Calculated properties

Crystal & Symmetry & System & Functional & Remark & Result & experiment \\
\hline
KAsSe2 & No. 9 & geometry: r2SCAN-rVV10 & G0W0 from r²SCAN, plus r²SCAN's shift by spin-orbit coupling & - & computed min. direct gap 2.87 eV & - \\
lacunar spinel GaNb4S8 & - & - & rev-vdW-DF2 & - & V/N 19 A^3/atom & volume = 19.14 Å³/atom (293 K, diffraction) \\
wurtzite GaN & No. 186 & r2SCAN-optimized structure & G0W0 and the Wannier-Mott model, for the lowest exciton, which may be dark or indirect & with the binding by the Wannier–Mott model & computed optical energy gap 3.44 eV & band gap = 3.39 eV (bulk) \\
delta-TiH2 & Fm-3m & - & BLYP & - & unit-cell parameter a 4.473 angstrom & a = 4.46 Å (γ, face-centred cubic) \\